First-principles data

C10H8N6 [P21, no. 4] (at 1.5 gigapascals) was studied in DFT-LDA (remark: doubtful), where its mh* (harmonic average over directions) equals 5.387 mₑ.

CoPtCuAl6 [P4mm] was studied in HSE06 hybrid DFT, where its DOS near EF (about ±0.2 eV) equals 0.344 states/eV per atom.

C8H18N2S4 [C2/m, no. 12] was studied in r2SCAN+D3(BJ), where its V/N equals 10.7 Å³/atom.

Within MEAM (force field), CoNi3Al4 [Pmmm, no. 47] (+2% biaxial strain parallel to (100), zero out-of-plane strain) is found to have an E_strained − E_unstrained of 9.866 meV per atom and a mean in-plane normal stress in the tension-positive convention of 6.296 GPa.

Within DFT (PBEsol), GdTaO4 (gadolinium tantalate) [I41/a, no. 88] is found to have a net magnetization of 1.17 μB/atom. Measurements on GdTaO4 (C2/c) find a saturation moment per atom of 1.147 μB (powder, saturating magnetisation at 2 K and 9 T).

Within SevenNet-0 (machine-learned potential), Al2B6N5P3 [P3m1, no. 156] (+2% strain along the [1-100] axis, no transverse cell relaxation) is found to have an E_strained − E_unstrained of -2.853 meV per atom and a uniaxial tensile stress (negative in compression) of -5.034 GPa.

Within SevenNet-0 (machine-learned potential), Cs2BaCd2Se4 [C2/m, no. 12] is found to have a G_VRH of 6.84 GPa, a VRH Young's modulus of 17.62 GPa, a ν_VRH of 0.289, a polycrystalline longitudinal sound velocity of 2.213 km s⁻¹, a polycrystalline transverse sound velocity of 1.206 km s⁻¹ and a Debye temperature ΘD from the average sound velocity of 120.1 K.

Within DFT (PBEsol), PtCo4Ni [P3m1, no. 156] (remark: doubtful) is found to have a magnetocrystalline anisotropy energy (MAE, easy axis positive) of 0.228 meV per atom and a uniaxial magnetocrystalline anisotropy constant Ku (positive for easy axis) of 3.200 MJ/m³.

IrSn2 [Fm-3m, no. 225] (under biaxial strain of +0.75% in the (110) plane) was studied in HSE12s, where its calculated band gap Eg equals 0.00 eV. In experiments on unstrained IrSn2 (Fm-3m), the band gap is 0 eV (a metal, no gap).

Hf2OsAl3 [P63/mmc, no. 194] was studied in rSCAN, where its calculated band gap Eg equals 0.00 eV.

Within r2SCAN meta-GGA, Y2TaNb3Ge4 [C222, no. 21] is found to have a V/N of 19.5 Å³/atom.

Hg2Zn3S2Se3 [Imm2, no. 44] was studied in r2SCAN meta-GGA (remark: without LO-TO splitting), where its highest Γ-point phonon frequency equals 295 1/cm.

LaY3Co2In2 [Cm, no. 8] (under biaxial strain of +2% in the (001) plane) was studied in r2SCAN meta-GGA, where its longest center-to-vertex distance in the La coordination polyhedron equals 2.505 Å and its strain perpendicular to the (001) plane equals -1.305 %.

Within HSE06 hybrid DFT, Cd3Zn2Se4Te [Imm2] is found to have a formation energy of -0.75 eV per atom.

CrNiPd6 [P4/mmm, no. 123] was studied in DFT (PBEsol) (remark: not the ground state; doubtful), where its B0 equals 197 GPa.

Within SCAN+rVV10, Hf4ZrBN4 [I4/m, no. 87] is found to have a DOS near EF (about ±0.2 eV) of 0.231 states/eV per atom.

Within SevenNet-0 (machine-learned potential), CrCu3Al2 [Cmmm, no. 65] is found to have a formation energy of -0.11 eV per atom.

Within DFT (PBEsol), ZnMnF6 [P312, no. 149] is found to have a net magnetization of 0.38 μB/atom. Measurements on ZnMnF6 (phase not stated) find a saturation moment per atom of 0.359 μB (4.2 K).

W2Ti3C5 [R-3m, no. 166] was studied in DFT (PBEsol), where its V/N equals 10.0 Å³/atom.

Within r2SCAN+D3(BJ), HgTcF6 [C2/m, no. 12] (shear strain of +1.12% between the [001] and [010] directions) is found to have a calculated band gap Eg of 0.00 eV.

LaN2 [Fm-3m, no. 225] was studied in DFT-LDA, where its V/N equals 15.4 Å³/atom.

Within r2SCAN+SOC, AuZnGa2 [Cmcm, no. 63] is found to have a formation energy of -0.12 eV per atom.

MgCd5ZnTe7 [R3m, no. 160] (uniaxial strain ∥ [11-20]: +2%) was studied in DFT (PBEsol), where its mh* (harmonic average over directions) equals 0.204 mₑ, its E_strained − E_unstrained equals 1.546 meV per atom and its uniaxial tensile stress (negative in compression) equals 0.787 GPa.

Within HSE06 hybrid DFT, MgCr2O4 [Fd-3m] (remark: not the ground state) is found to have a largest local spin magnetic moment μ_spin of 2.893 μB. When it is measured, the ordered moment is 2.63 μB (for Cr, 4.2 K).